Formula & Space group & Functional & Result & measured \\
\hline
Br6Ca2InRb & Amm2 & HSE & calculated band gap 4.28 eV & - \\
MoH & F-43m & r²SCAN & volume 9.4 Å³/atom & - \\
AgF6FeNi & P4/nmm & r2SCAN+U & net moment 0.00 μB/atom & - \\
CuHgSbSe2Te & Cmc21 & HSE & calculated band gap 0.19 eV & - \\
GaLiN2Sr & P3m1 & r²SCAN & energy of formation -0.66 eV/atom & - \\
Cl3CsMn & R-3m & r²SCAN & volume 27.9 Å³/atom & volume = 27.94 Å³/atom (diffraction) \\
AgCsS & P213 & r²SCAN & density 5.15 g/cm³; energy above competing phases 41 meV/atom; cohesive energy 2.96 eV/atom & - \\
Ca2FeO4 & P31m & r2SCAN+U & net moment 0.00 μB/atom & - \\
Al2O4Pb & Ama2 & HSE & calculated band gap 4.97 eV & - \\
KNaMn2O4 & P21 & r2SCAN+U+rVV10 & net moment 0.00 μB/atom & - \\
Cr3Fe2Li5O10 & C2/m & GGA-PBE & net moment 0.00 μB/atom & - \\
Bi2F13Mn2Tl3 & P1 & r²SCAN & volume 17.8 Å³/atom & - \\
BeCN2 & R3m & r²SCAN & density 2.26 g/cm³; energy above competing phases 63 meV/atom; cohesive energy 5.72 eV/atom & - \\
GeVY & P4/nmm & r²SCAN & density 6.05 g/cm³; energy above competing phases 67 meV/atom; cohesive energy 4.88 eV/atom; states at Fermi level 0.39 per eV per atom & - \\
AtBaH & R-3m & r2SCAN+rVV10 & density 5.27 g/cm³; energy above competing phases 200 meV/atom & - \\
Ni2Te & P4/nmm & r2SCAN+rVV10 & calculated band gap 0.00 eV & - \\
BaF4Fe & I4/mcm & r2SCAN+U & volume 17.0 Å³/atom & BaF4Fe (Cmc21): volume = 15.33 Å³/atom (diffraction) \\
Pt3Sb4Zr3 & I-43d & r²SCAN & volume 21.1 Å³/atom & - \\
orthorhombic NiO3Y perovskite & - & GGA-PBE & volume 10.8 Å³/atom & - \\
Co8H & P-3m1 & r²SCAN & largest atomic moment 1.98 μB; magnetisation 1.87 T; size of the spin polarisation at Fermi level 65 %; lead of parallel spins over the best other order 141 meV per magnetic atom & - \\
Li2Mn2NP & P4mm & r2SCAN+rVV10 & calculated least direct gap 0.52 eV & - \\
FeLa3O & Pm-3m & r²SCAN & density 6.42 g/cm³; cohesive energy 4.87 eV/atom; states at Fermi level 0.753 per eV per atom & - \\
SbTc & P63/mmc & r²SCAN & bulk modulus 159 GPa & - \\
Cs2AuSn & P-4m2 & r²SCAN & volume 45.2 Å³/atom & - \\
tetragonal CuO2Sr & - & r2SCANh & largest atomic moment 0.59 μB; magnetisation 0.00 T & - \\
InKS2 & I4/mcm & HSEsol & calculated least direct gap 3.26 eV; density 3.66 g/cm³; energy above competing phases 25 meV/atom & - \\
Be4C3Hf & P-3m1 & r2SCAN+rVV10 & bulk modulus 201 GPa & - \\
K3Ag3Bi2 & R-3m & r²SCAN & energy of formation -0.34 eV/atom & - \\
BaTc4Sb12 & Im-3 & r²SCAN & energy of formation -0.17 eV/atom & - \\
epsilon-Fe2O3 & - & r2SCAN+U & largest atomic moment 3.90 μB; magnetisation 0.00 T; lead of parallel spins over the best other order -234.4 meV per magnetic atom & Fe2O3 (Pna21): ordered moment = 3.7 μB (nanostructure, for Fe, neutron powder diffraction at 200 K), saturation moment per atom = 0.09378 μB (nanostructure, 5 K, SQUID magnetometry) \\
K2NiP2 & Cmcm & GGA-PBE & calculated band gap 0.00 eV & - \\
BaPb3I8 & R-3m & r2SCAN+rVV10 & density 5.52 g/cm³; energy above competing phases 42 meV/atom; cohesive energy 2.96 eV/atom & - \\